Calculations on Ba2Bi3 [Immm] (+2% (001) biaxial strain) with GGA-PBEsol yield a volume of 38.7 Å³ per atom. Experiment gives unstrained Ba2Bi3 (Immm) a volume of 38.43 Å³/atom (293 K, diffraction).

With r2SCAN meta-GGA, we obtain for Ni3Al2Si [P4/mmm] a volume of 11.4 Å³ per atom.

Calculations on cobalt diantimonide (CoSb2) [I4/mcm] with MS-B86bl yield a volume of 18.9 Å³ per atom.

Calculations on BeZnPb2As4 [I-4] with HSE06 hybrid DFT yield a volume of 24.9 Å³ per atom.

With MS-PBEl, we obtain for YAu [Cmcm] a volume of 23.8 Å³ per atom. When YAu (Pm-3m) is measured, the volume is 22.54 Å³/atom (diffraction).

Calculations on Sn2SiGe3 [P3m1] with optB86b-vdW yield a volume of 27.0 Å³ per atom.

With HISS, we obtain for rutile ruthenium dioxide a volume of 10.2 Å³ per atom. Measurements on RuO2 (P42/mnm) find a volume of 10.46 Å³/atom (diffraction).

Calculations on montroydite (mercuric oxide) with PET-OMAD-S+D3(BJ) (machine-learned potential) yield a volume of 15.4 Å³ per atom. Experimentally, it has a volume of 16.07 Å³/atom (diffraction).